Q: What does MACE-MPA-0 (machine-learned potential) give for Ni3Ag3Co2 [Amm2, no. 38]?
A: The energy of formation is 0.2 eV per atom.

Task: estimate the PBEsol result for MgGeO3 [Pbca] (remark: without LO-TO splitting).
Answer: top optical phonon 891 cm⁻¹
Measurements on MgGeO3 (Pbca) find a highest zone-centre phonon of 903 cm⁻¹ (powder, micro-Raman spectroscopy).

Q: What does HSE06 give for scandium phosphide [P-6m2, no. 187] (+3% [11-20] uniaxial strain)?
A: The calculated band gap is 0.0 eV.
Experiment gives unstrained ScP (Fm-3m) a band gap of 1.1 eV.

Task: estimate the QSGW result for Ag5Se2Cl [C2/m, no. 12].
Answer: calculated smallest direct gap 2.835 eV

Q: What does HSE06 give for lanthanum gallate [Pm-3m, no. 221]?
A: The energy of formation is -2.8 eV per atom.

Q: What does r2SCAN+D3(BJ) give for beta-BiI [C2/m]?
A: The lattice constant a is 14.83 Å, the lattice constant b is 4.374 Å, the lattice constant c is 10.62 Å, the density is 6.822 g/cm³, the mean distance to the nearest neighbour is 3.081 Å and the β of the conventional cell is 108.4 °.
In the lab, it shows a = 14.213, b = 4.423, c = 19.939 Å (single crystal, 295 K, single-crystal X-ray diffraction, on the paper's own axes).

Q: What does PBEsol give for high-temperature trivanadium pentoxide (at p = 7.5 GPa)?
A: The net moment is 0.6 μB per atom.

Task: estimate the HISS+SOC result for Ta4Se3S5 [Cm, no. 8] (50% unlike-species pairs, Cm ordering).
Answer: density of states within about 0.4 eV of the Fermi level 0.362 states/eV per atom

Task: estimate the PBEsol result for NbW2ZrC4 [C2/m, no. 12] (under biaxial strain of +2.4% in the (001) plane, other dimensions fixed).
Answer: density of states within about 0.2 eV of the Fermi level 0.302 states/eV per atom, energy relative to the unstrained cell 30.38 meV/atom and mean in-plane stress, positive in tension 17.58 GPa

Task: estimate the PBEsol result for BiSn2Cu4Sb [F222, no. 22].
Answer: density 8.719 g/cm³, mean distance to the nearest neighbour 2.659 Å, lattice constant a 7.601 Å, lattice constant b 7.666 Å and mean distance from the Cu site to its 6 nearest neighbours 2.696 Å

Task: estimate the SevenNet-l3i5 (machine-learned potential) result for AlIn2GaN4 [P4/mmm, no. 123].
Answer: energy of formation 0.0 eV per atom

Task: estimate the PBEsol result for Zr3Cd2O8 [C2/m, no. 12] (biaxial ε∥ = +0.5%, (010) plane).
Answer: energy relative to the unstrained cell 0.359 meV/atom and mean in-plane stress, positive in tension 1.078 GPa

Q: What does r2SCAN give for Al3GaP2Sb2 [Cm, no. 8] (under biaxial strain of +3% in the (001) plane, other dimensions fixed)?
A: The energy relative to the unstrained cell is 21.39 meV/atom and the mean in-plane stress, positive in tension is 4.348 GPa.

Task: estimate the rVV10 result for TaF3Br [C2/m, no. 12].
Answer: volume 20 Å³ per atom

Task: estimate the PBEsol result for ZnCdTl2F6 [Fm-3m, no. 225].
Answer: volume 15 Å³ per atom

Q: What does r2SCAN give for BiPtSe [Pmn2_1, no. 31] (strained +2.25% in shear between [001] and [100])?
A: The mean distance to the nearest neighbour is 2.643 Å, the shortest distance from Pt to its first shell of neighbours is 2.594 Å and the longest distance from Pt to its first shell of neighbours is 2.750 Å.

Task: estimate the BEEF-vdW result for 1T''-vanadium ditelluride [C2/m, no. 12] (biaxial ε∥ = -1%, (010) plane).
Answer: density of states within about 0.2 eV of the Fermi level 0.597 states/eV per atom, energy relative to the unstrained cell 1.227 meV/atom and mean in-plane stress, positive in tension -0.740 GPa

Q: What does r2SCAN+rVV10 give for Al4InN2P3 [R3m, no. 160]?
A: The calculated smallest direct gap is 0.171 eV.

Q: What does PBEsol give for Ti5Ga [Cmmm] (remark: without LO-TO splitting)?
A: The top optical phonon is 260 cm⁻¹.

Task: estimate the LDA result for RhCa3O6 [Fm-3m, no. 225].
Answer: density of states within about 0.2 eV of the Fermi level 0.711 states/eV per atom

Q: What does RPA@PBEsol give for Li3Ge [Fm-3m, no. 225] (remark: doubtful: it includes the strain energy of another functional's geometry)?
A: The energy of formation is -0.3 eV per atom.

Task: estimate the PBEsol result for Mg3Cd3SSe5 [P3m1, no. 156].
Answer: volume 27 Å³ per atom

Q: What does PBEsol+DMFT give for TiZr3As4 [P3m1, no. 156]?
A: The calculated band gap is 0.0 eV.

Task: estimate the r2SCAN+D3(BJ) result for hafnium pentatelluride [Cmcm, no. 63] (under uniaxial strain of -4.5% in the [100] direction, other dimensions fixed).
Answer: uniaxial stress, positive in tension -4.482 GPa

Task: estimate the SevenNet-0 (machine-learned potential) result for Zn6Au2Mg [C2/m, no. 12].
Answer: volume 17 Å³ per atom

Q: What does LDA give for HfZrRuNi [P4mm]?
A: The density of states within about 0.2 eV of the Fermi level is 0.765 states/eV per atom and the mean Fermi velocity is 3.729 10⁵ m/s.

Task: estimate the PBEsol result for Fe2CoPd [I4/mmm].
Answer: orbital moment of the most magnetic element 0.059 μB

Q: What does HSE06 give for Fe2Ti2Zr2As3 [Ima2, no. 46] (remark: doubtful: it includes the strain energy of another functional's geometry)?
A: The energy relative to the Amm2 order is 37.73 meV/atom.

Q: What does rev-vdW-DF2 give for TaS2 [R-3m] (at 4 GPa)?
A: The density of states within about 0.2 eV of the Fermi level is 0.472 states/eV per atom and the mean Fermi velocity is 5.536 10⁵ m/s.

Task: estimate the HSE06 result for Zn5Cd3S4Se4 [P3m1, no. 156].
Answer: calculated band gap 1.8 eV

Task: estimate the HSE06 result for B-tantala (+2.25% [100] uniaxial strain).
Answer: longest distance from Ta to its first shell of neighbours 2.166 Å and mean transverse strain -0.651 %

Q: What does PBEsol give for CoPt4CrP [P4/mmm, no. 123] (remark: doubtful)?
A: The density of states within about 0.2 eV of the Fermi level is 1.121 states/eV per atom, the spin polarisation near the Fermi level is 87.61 %, the shear modulus (Hill average) is 85.54 GPa, the Young's modulus (Hill average) is 228.8 GPa, the elastic constant C11 is 331.5 GPa and the elastic constant C12 is 200.7 GPa.